DFT results

Formula  Space group  Theory  Energy of formation from the elements within the RPA [eV atom⁻¹]  Cohesive energy in the random-phase approximation [eV atom⁻¹]  measured
YGa2  No. 191  the RPA on formation and cohesion (on r2SCAN's orbitals)  -0.74  3.98  formation enthalpy -204 kJ/mol (give or take 0.024, by direct synthesis calorimetry)